Simulation summary

cubic niobium(III) nitride by GGA-PBE => volume 10.8 Å³ per atom [observed: volume = 10.52 Å³/atom (diffraction)]
rhombohedral Mn2OSe in R-3m by GGA-PBEsol => volume 13.2 Å³ per atom
trigonal Zn3S2Se in P3m1, at 1.5 gigapascals by GGA-PBEsol => volume 19.9 Å³ per atom
orthorhombic AgCuAs2Se2 in Pmn21 by r2SCAN+D4 => volume 23.1 Å³ per atom
rhombohedral cesium trichlorogermanate, (0001) biaxial strain, ε = +0.75% by SevenNet-l3i5 (machine-learned potential) => volume 35.1 Å³ per atom
InAlNAs in P3m1 by MACE-MPA-0 (machine-learned potential) => volume 19.2 Å³ per atom
rhombohedral MnFeCo3Pt3 in R-3m by PET-OMat-S (machine-learned potential) => volume 13.3 Å³ per atom
tetragonal Ta3NbSe10 in P4mm by MACE-MPA-0 (machine-learned potential) => volume 40.4 Å³ per atom
orthorhombic MnFe2Co3 in Cmmm by MEAM (force field) => volume 11.6 Å³ per atom
orthorhombic MoW2O9 in Cmmm, under uniaxial strain of +1.5% in the [001] direction by r²SCAN => volume 15.1 Å³ per atom
orthorhombic SnGeO4 in Cmmm by GGA-PBE => volume 11.1 Å³ per atom
tetragonal Zn5S4Te in I-4m2, (001) biaxial strain, ε = -3% by DFT-LDA => volume 19.7 Å³ per atom